Simulation summary

* GaAl$_{2}$N$_{3}$ in Cm, #8: DFT-r2SCAN calculated direct gap E$_{g}$^dir 3.89 eV [measured: GaAl2N3 (alloy, P63mc): band gap = 4.87 eV (film, optical transmittance and reflectance)]
* AgP$_{2}$ in P2$_{1}$/c, #14: Boltzmann equation in r²SCAN proportion of κ$_{L}$ due to wave-like phonon tunnelling at 300 K (Boltzmann equation, r2SCAN) 10.08 %, lattice thermal conductivity anisotropy κ$_{max}$/κ$_{min}$ at 300 K (r2SCAN) 1.66, lattice thermal conductivity along the least conductive direction at 300 K (r2SCAN) 0.95 W/mK, mean relative phonon linewidth at 300 K (r2SCAN) 3.2 %, orientation-averaged phonon thermal conductivity at 300 K from r²SCAN Boltzmann transport calculations 1.21 W/mK [measured: thermal conductivity = 1.2 W/(m K) (polycrystal, 295 K, less the electrons' part, lattice part of the measured thermal conductivity)]
* AlSiP in R3m: DFT-r2SCAN calculated direct gap E$_{g}$^dir 2.26 eV
* Li$_{2}$SrSiO$_{4}$ in P3$_{1}$21, #152: r²SCAN+rVV10 modulus of elasticity in shear 63 GPa, Young modulus 157 GPa